Crystal & Space group & System & Method & Remark & Result & experiment \\
\hline
WIn2AsO8 & Cmmm & on the lattice of WIn2SbO8 & HSE & - & calculated E$_{gap}$ 0.00 eV & - \\
TiTa2Cr & P4/mmm & - & r²SCAN & - & V/N 16.1 Å³/atom & - \\
TiAuIn & P6$_3$/mmc & - & r²SCAN & - & E$_f$ -0.31 eV atom⁻¹ & - \\
hexagonal InFeO$_3$ & P6$_3$/mmc & at 12 GPa & PBEsol+DMFT & not the ground state & max. long-lived d moment (PM state) 4.643 Bohr magnetons; maximum short-time (τ = 0) d-shell moment 4.676 Bohr magnetons & - \\
RuRh$_2$Pt & I$\bar{4}$m2 & +0.5% uniaxial strain along [001] & HSE & - & D(E) averaged from about 0.2 eV below to about 0.2 eV above E$_F$ 0.882 states/eV per atom; mean Fermi speed 5.827 10⁵ m/s; E(ε) − E(0) 0.356 meV atom⁻¹; uniaxial stress (+ tensile, − compressive) 1.610 GPa & - \\
VFeCoGa & F$\bar{4}$3m & +1.6% biaxial strain in the (001) plane & DFT-LDA & - & total magnetic moment per atom 0.21 μB/atom & - \\
Be$_2$GeSiP$_4$ & I$\bar{4}$ & - & DFT-LDA & doubtful: it includes the strain energy of another functional's geometry & E$_f$ -0.34 eV atom⁻¹ & - \\
2H-tungsten diselenide & - & - & GFN1-xTB (tight binding) & doubtful: it relaxed to a cell whose proportions differ from the given one's by over 8% & V/N 18.8 Å³/atom & volume = 20.15 Å³/atom (diffraction) \\
CuNiO$_2$ & C2/m & - & N12 & - & total magnetic moment per atom 0.25 μB/atom & - \\
MgCd3Se4 & P-43m & - & r²SCAN & - & VRH Poisson's ratio 0.359; v$_L$ (polycrystal) 3.811 km/s; polycrystalline transverse sound velocity 1.785 km/s; Debye temperature from elastic constants 196.4 K & - \\
RbNaCaH$_4$ & I4mm & - & HISS+SOC & - & calculated smallest valence-to-conduction band gap at the same k-point 4.716 eV & - \\
Hf3Fe2Ni & P4/mmm & - & r²SCAN & - & V/N 15.4 Å³/atom & - \\
Al$_2$Se$_5$ & I4/m & -0.5% biaxial strain in the (001) plane & PET-MAD-S 1.6 (machine-learned potential) & - & E(ε) − E(0) 0.168 meV atom⁻¹; mean in-plane stress (negative in compression) -0.216 GPa & - \\
SrZn$_2$Bi$_2$ & C2/m & - & GGA-PBEsol & - & V/N 28.4 Å³/atom & - \\
Sc$_2$Co$_3$Pt & R$\bar{3}$m & - & HSE & - & D(E) averaged from about 0.2 eV below to about 0.2 eV above E$_F$ 0.369 states/eV per atom; spin polarization near the Fermi level -41.69 %; largest local spin magnetic moment μ$_{spin}$ 1.906 Bohr magnetons & - \\
CoPd5 & P-62m & - & HSEsol & - & D(E) averaged from about 0.2 eV below to about 0.2 eV above E$_F$ 0.513 states/eV per atom; spin polarization near the Fermi level -56.23 %; largest local spin magnetic moment μ$_{spin}$ 2.580 Bohr magnetons & - \\
Mg$_2$TaN$_3$ & C2/c & - & DD-r2SCANH & - & calculated E$_{gap}$ 3.17 eV & - \\
Li$_4$CuSi & P4/mmm & - & HSE & - & V/N 19.2 Å³/atom & - \\
BaMgAsH & P3m1 & - & HSE & - & calculated E$_{gap}$ 2.48 eV & - \\
YNi$_2$Ge & P6$_3$/mmc & - & r²SCAN & - & D(E) averaged from about 0.2 eV below to about 0.2 eV above E$_F$ 0.600 states/eV per atom & - \\
SnN & P-62m & - & optB88-vdW & - & D(E) averaged from about 0.2 eV below to about 0.2 eV above E$_F$ 0.147 states/eV per atom & - \\
Rb2NaAgTiSe4 & C222 & at 2 GPa & r2SCAN+D3(BJ)-ATM & - & lowest zone-centre optic mode frequency (negative when imaginary) 17.18 cm-1; one-third of the trace of the high-frequency dielectric tensor 4.588; mean long-wavelength refractive index 2.142 & - \\
Co2NiIn3 & C2/m & - & PET-OMat-S (machine-learned potential) & without LO-TO splitting & top zone-centre optical mode 212 cm-1 & - \\
Ga$_2$Al$_4$P$_3$As$_3$ & P$\bar{4}$m2 & - & SOGGA & - & E$_f$ -0.37 eV atom⁻¹ & - \\
BaCaZnSb$_2$ & Cmc2$_1$ & - & PET-OMat-S (machine-learned potential) & - & V/N 32.2 Å³/atom & - \\
Mg$_2$Bi$_2$O$_7$ & C2/m & on the lattice of Mg2V2O7 & MS2 & - & calculated E$_{gap}$ 0.86 eV & - \\
wurtzite cadmium telluride & - & +0.5% uniaxial strain along [0001] & sX-LDA & - & calculated smallest valence-to-conduction band gap at the same k-point 1.338 eV; E(ε) − E(0) 0.072 meV atom⁻¹; uniaxial stress (+ tensile, − compressive) 0.276 GPa & CdTe (P63mc): band gap = 1.47 eV (film, UV-Vis absorption) \\
LaIn$_2$Al & P4/mmm & - & rVV10 & doubtful & mean Fermi speed 6.187 10⁵ m/s & - \\
TiIrZnAl & F$\bar{4}$3m & - & rVV10 & without LO-TO splitting & top zone-centre optical mode 277 cm-1 & - \\
magnesium metagermanate ilmenite & - & - & r2SCAN+D3(BJ) & - & lowest zone-centre optic mode frequency (negative when imaginary) 207.0 cm-1; one-third of the trace of the high-frequency dielectric tensor 3.369; mean long-wavelength refractive index 1.835; extraordinary minus ordinary refractive index -0.080 & MgGeO3 (phase not stated): refractive index = 1.741 (at 589 nm, least principal value) \\
PtTeO$_3$ & P2$_1$/m & - & mTASK & - & electron effective mass m* 0.73 mₑ & - \\
Rb$_4$Na$_2$AsP & P$\bar{6}$m2 & - & PET-OMat-S+D3(BJ) (machine-learned potential) & - & V/N 34.0 Å³/atom & - \\